- Al2SrTe4 (P4/nbm), -2% biaxial strain in the (110) plane: r²SCAN calculated band-gap energy 1.8 eV
- Sc2SbBi (P63/mmc): vdW-DF3-opt1 calculated band-gap energy 0.0 eV
- YZrTe (P4/nmm), on the lattice of ScZrTe: HISS calculated band-gap energy 0.0 eV
- ZnNiNa2O4 (P2/m): HSE (remark: doubtful) calculated band-gap energy 1.2 eV
- Ba2LaAu (P4/mmm): HSE calculated band-gap energy 0.0 eV
- In2Ga4AlP7 (Imm2), +2% uniaxial strain along [100]: TASK calculated band-gap energy 1.9 eV
- orthorhombic MgLiN: r²SCAN calculated band-gap energy 2.9 eV; vs expt.: MgLiN (alloy, Fm-3m): band gap = 3.3 eV
- PbZnCu2S4 (I-42m): HSE (remark: doubtful) calculated band-gap energy 0.3 eV
- HfZr2TiN4 (Cmmm): HSE calculated band-gap energy 0.0 eV
- Zr3Li (P63/mmc): GGA-PBEsol calculated band-gap energy 0.0 eV
- Zn4Hg2S5Se (R3m), +2% biaxial strain in the (0001) plane: r²SCAN calculated band-gap energy 1.0 eV
- Hg3TeS2 (C2), on the lattice of Cd3TeS2: DD-r2SCANH calculated band-gap energy 1.5 eV
- YTaO4 (I41/amd): r²SCAN calculated band-gap energy 5.0 eV; vs expt.: YTaO4 (P2/c): optical gap = 5.1 eV (at an unstated temperature, from absorption and luminescence, on a powder)
- BaS3 (Aea2): r²SCAN calculated band-gap energy 1.4 eV; vs expt.: BaS3 (P-421m): band gap = 2.51 eV (nanostructure, diffuse reflectance)
- CoRhF6 (R-3): HSE (remark: doubtful) calculated band-gap energy 1.2 eV
- ZnCuGe (F-43m), on the lattice of AuZnGe: HSE calculated band-gap energy 0.0 eV
- Cr2V (Fd-3m): HSEsol calculated band-gap energy 0.0 eV
- rock-salt GaN (Fm-3m), -3% biaxial strain in the (111) plane: TM calculated band-gap energy 1.0 eV; vs expt.: unstrained GaN (P63mc): band gap = 3.3 eV (0 K, direct)
- Ni2LuB2C (I4/mmm), +1% uniaxial strain along [001]: HSE calculated band-gap energy 0.0 eV; vs expt.: unstrained Ni2LuB2C (I4/mmm): band gap = 0 eV (a metal, no gap)
- ordered Hg0.4Zn0.6S0.4Te0.6 (Imm2), +1% uniaxial strain along [100]: DFT-LDA calculated band-gap energy 0.0 eV
- Cu4Ag2Pt (I4/mmm): HSE calculated band-gap energy 0.0 eV
- ordered Hf0.5Ti0.5O2 (P21/m), on the lattice of HfSnO4: MVS calculated band-gap energy 3.4 eV; vs expt.: Hf0.5Ti0.5O2 (orthorhombic, Pbcn): optical gap = 3.42 eV (film, annealed, indirect allowed transition, XPS Hf:Ti 0.38:0.62, optical absorption)
- PbSi5C6 (C222): RS-DDH calculated band-gap energy 2.3 eV
- beta-Sb2O3: r2SCAN+D3(BJ) calculated band-gap energy 2.7 eV; vs expt.: optical gap = 3.3 eV (orthorhombic)